Mo3 N4 Ti1 (space group P-3m1, #164) / LAK / D(E) averaged from about 0.2 eV below to about 0.2 eV above E<sub>F</sub> 0.418 states/eV per atom
ZrGe3O8 (space group C222), +1% biaxial strain in the (001) plane / DFT (PBE) / atomic volume 11.9 Å³ per atom
Al2 Ga1 O6 Sc1 (space group Pm, #6) / DFT (PBEsol) / density ρ 4.233 g/cm^3 / mean NN distance 1.860 Å / lattice parameter a 6.041 Å / b 3.024 Å / c-axis length 11.74 Å / conventional-cell β 104.6 °
rock salt titanium mononitride, -1% (110) biaxial strain / MEAM (force field) / atomic volume 9.4 Å³ per atom; vs measured: unstrained TiN (Fm-3m): volume = 9.51 Å³/atom (diffraction)
MgZn2Te3 (space group P3m1) / revPBE / calculated E<sub>g</sub> 1.30 eV
zirconium nitride chloride (ZrNCl), sheet, uniaxially strained in-plane by +0.75%, normal to a shortest lattice vector / PBE0@PBE / conduction band minimum below the vacuum level 3.93 eV
Pb3HfTi2O9 (space group P4/mmm) / r2SCAN meta-GGA / calculated minimum direct band gap 1.981 eV
Pt1 Se4 Zr1 (space group P2/c, #13), -1% (100) biaxial strain / HSE06@PBE / calculated E<sub>g</sub> 0.94 eV
ordered Ba<sub>0.5</sub>Sr<sub>0.5</sub>HfO<sub>3</sub> (space group P4/mmm, #123), +1.5% (110) biaxial strain / PET-OMAD-S (machine-learned potential) / strain energy 6.146 meV atom⁻¹ / mean in-plane stress σ<sub>∥</sub> (positive = tensile) 4.564 GPa
silicon nitride (Si<sub>3</sub>N<sub>4</sub>) (space group P6<sub>3</sub>/m, #176), 20 GPa, relaxed from P63/m / vdW-DF (remark: doubtful: it includes the strain energy of another functional's geometry) / ΔH relative to I-43d 13.89 meV atom⁻¹
Ge2 N2 O1 (space group Cmc2<sub>1</sub>, #36), uniaxial [001] strain of -1% / PBE0@PBE / calculated minimum direct band gap 5.244 eV
ordered Hf<sub>0.5</sub>Ti<sub>0.5</sub>Mo<sub>0.5</sub>W<sub>0.5</sub>O<sub>4</sub> (space group Pm, #6) / AM05 / calculated E<sub>g</sub> 0.00 eV
Ge4S3Se5 (space group C2), +2% biaxial strain in the (001) plane, other dimensions held / DFT-LDA / calculated E<sub>g</sub> 1.44 eV
Ba4PbTi5O15 (space group P4/mmm), -1.5% uniaxial strain along [110], other dimensions held / r2SCAN meta-GGA / strain energy 3.429 meV atom⁻¹ / tension-positive uniaxial stress -5.399 GPa
Ag2GaAlS4 (space group I-4) / DFT (PBEsol) / elastic modulus C<sub>13</sub> 63.85 GPa / elastic modulus C<sub>33</sub> 86.92 GPa / elastic modulus C<sub>44</sub> 26.27 GPa
ordered AlP<sub>0.75</sub>As<sub>0.25</sub> (space group R3m, #160), uniaxial [1-100] strain of -3% / DFT (PBE) / electron effective mass 0.35 mₑ
Co1 Mg1 O6 Sr3 (space group R-3c, #167), (0001)-layered antiferromagnetic order / r2SCAN meta-GGA / largest on-site spin moment 0.851 Bohr magnetons
S5 Ta1 V1 (space group I4mm, #107), at 3 GPa / DFT (PBEsol) / atomic volume 29.2 Å³ per atom
Al2 B3 N5 (space group C2, #5), +1.5% (001) biaxial strain / DFT (PBEsol) / lattice parameter a 8.720 Å / b 4.016 Å / c-axis length 6.117 Å / density ρ 3.376 g/cm^3 / mean NN distance 1.649 Å / shortest Al nearest-neighbour distance 1.849 Å
Hg1 N1 Sb1 Ti1 (space group P3m1, #156) / SevenNet-0 (machine-learned potential) / heat of formation 0.12 eV/atom
In4SbAs3 (space group P-43m), +2% biaxial strain in the (001) plane / HSEsol (remark: doubtful: the step to a band edge, which was taken from another method's bands, may not hold here) / calculated E<sub>g</sub> 0.00 eV
As1 Br1 Zn2 (space group P2, #3), -0.8% (001) biaxial strain / HSE06@PBE / calculated E<sub>g</sub> 1.06 eV
Al1 La6 Pb1 (space group P4/mmm, #123) / PET-OMat-S (machine-learned potential) / heat of formation -0.28 eV/atom
Co4 Cu5 Ni1 (space group P4/mmm, #123) / DFT (PBEsol) (remark: doubtful) / D(E) averaged from about 0.2 eV below to about 0.2 eV above E<sub>F</sub> 0.971 states/eV per atom / near-E<sub>F</sub> spin polarization -71.08 %
As4 Ba3 I4 P2 (space group P3m1, #156) / SCAN (remark: doubtful: it includes the strain energy of another functional's geometry) / heat of formation -0.55 eV/atom
C3 N1 Ti4 (space group Pm-3m, #221), -1.6% (001) biaxial strain / PET-MAD-S 1.6 (machine-learned potential) / strain energy 10.30 meV atom⁻¹ / mean in-plane stress σ<sub>∥</sub> (positive = tensile) -10.58 GPa
matlockite-type BaFBr (space group P4/nmm, #129) / HSE06 hybrid DFT / calculated minimum direct band gap 6.041 eV; vs measured: optical gap = 7.6 eV (excitation spectrum threshold)
ordered Ge<sub>0.5</sub>Si<sub>0.5</sub>O<sub>2</sub> (space group Pnc2, #30) / PET-MAD-S 1.6 (machine-learned potential) / atomic volume 8.4 Å³ per atom
AgTlBi2O7 (space group I-4m2), at 2.5 GPa / DFT (PBEsol) / D(E) averaged from about 0.4 eV below to about 0.4 eV above E<sub>F</sub> 0.296 states/eV per atom
O5 Te2 Zn1 (space group Pbcn, #60) / r2SCAN meta-GGA / polycrystalline transverse sound velocity 2.377 km/s / elastic Debye temperature θ<sub>D</sub> 323.1 K
ordered Ba<sub>0.5</sub>Ca<sub>0.5</sub>HfO<sub>3</sub> (space group P4/mmm, #123), at 6 GPa / DFT (PBE) / atomic volume 13.9 Å³ per atom
C1 N1 Nb1 Zr1 (space group P4mm, #99), uniaxial [001] strain of -3% / DFT (PBE) / D(E) averaged from about 0.4 eV below to about 0.4 eV above E<sub>F</sub> 0.372 states/eV per atom / strain energy 20.98 meV atom⁻¹ / tension-positive uniaxial stress -20.23 GPa